Relaxed structures from a DFT study of GaSb (F-43m) with Sn on 6.25% of the Ga sites (1.1×10²¹ cm⁻³); periodic array of neutral dopants, at the undoped r2SCAN+rVV10 lattice

They can include metastable forms, forms that only their symmetry keeps from distorting, and reference structures, such as a clean host or a free molecule. Many lattices were held, and may come from another functional.

A doped cell (Ga15SnSb16), relaxed in r2SCAN on the undoped crystal's lattice:
{"group": "I-43m", "cell": {"a": 12.209}, "sites": [["Ga", "6b", 0, 0, 0.5], ["Ga", "24g", 0.0019, 0.2523, 0.7477], ["Sb", "8c", 0.1331, 0.1331, 0.1331], ["Sb", "24g", 0.1243, 0.1243, 0.6246], ["Sn", "2a", 0, 0, 0]]}
